Simulation summary

## PtS (P42/m), +1% biaxial strain in the (100) plane
DFT-PBEsol results
cell volume per atom: 16.9 Å³/atom
lab value: unstrained PtS (P42/mmc): volume = 18.36 Å³/atom (diffraction)

## cubic Co4IrZr (#216), uniaxial [001] strain of +1.5%
PET-OMat-S (machine-learned potential) results
cell volume per atom: 13.1 Å³/atom

## monoclinic Al8Rh5Ir (#10)
DFT-r2SCAN results
cell volume per atom: 14.6 Å³/atom

## tetragonal Ca2BaNP (#123), at p = 3 GPa
DFT-PBEsol results
cell volume per atom: 22.8 Å³/atom

## tetragonal HgZnAg2Pd4 (#123)
DFT-r2SCAN results
cell volume per atom: 16.0 Å³/atom

## ZnSiS (P3m1)
rev-vdW-DF2 results
cell volume per atom: 16.7 Å³/atom

## tetragonal SnSe3 (#129)
PET-OMAD-S (machine-learned potential) results
remark: doubtful: it relaxed to a cell whose proportions differ from the given one's by over 8%
cell volume per atom: 23.6 Å³/atom

## tetragonal Sn4CuPt3Ba2 (#115)
PET-OMat-S (machine-learned potential) results
cell volume per atom: 24.8 Å³/atom

## trigonal Ni12Hf2Si7 (#147)
r2SCAN+rVV10 results
cell volume per atom: 12.0 Å³/atom

## hexagonal bismuth selenobromide (BiSeBr) (#186)
HSE06+D3 results
cell volume per atom: 32.3 Å³/atom

## trigonal ordered CdS0.125Se0.875 (#156)
DFT-PBEsol results
cell volume per atom: 27.8 Å³/atom

## monoclinic PbSn3MgSe5 (#8), uniaxial [001] strain of +0.5%
DFT-HSE06 results
cell volume per atom: 26.7 Å³/atom

## tetragonal CoTlAgCl4 (#82), parallel spin configuration
PBEsol+U results
cell volume per atom: 28.9 Å³/atom

## orthorhombic CuAgRuCo (#25)
SevenNet-0 (machine-learned potential) results
cell volume per atom: 13.8 Å³/atom

## tetragonal In3BSb4 (#123)
DFT-PBEsol results
cell volume per atom: 25.5 Å³/atom

## orthorhombic Ge4SPoTe2 (#42)
DFT-HSE06 results
cell volume per atom: 26.9 Å³/atom

## cubic lanthanum titanium trioxide (#221)
DFT-r2SCAN results
cell volume per atom: 12.2 Å³/atom
lab value: volume = 12.05 Å³/atom (diffraction)

## tetragonal Au3ZrSr2Sb4 (#115)
MACE-MPA-0 (machine-learned potential) results
cell volume per atom: 26.5 Å³/atom

## V6Cr2Mo3In (Immm), at 12 GPa
DFT-PBEsol results
cell volume per atom: 13.1 Å³/atom

## Ti2Ni4ZnAl (P-3m1), -2.4% uniaxial strain along [1-100]
DFT-r2SCAN results
cell volume per atom: 12.9 Å³/atom

## monoclinic Y3Li2SrS6 (#12)
DFT-HSE06 results
cell volume per atom: 21.8 Å³/atom

## rhombohedral In3Ga4N7 (#160)
PET-OMat-S (machine-learned potential) results
cell volume per atom: 11.2 Å³/atom

## Hf2Co3Si4 (P-3m1)
DFT-PBEsol results
cell volume per atom: 14.7 Å³/atom

## rhombohedral Au4SrSb2 (#166)
PET-MAD-S 1.6 (machine-learned potential) results
cell volume per atom: 23.7 Å³/atom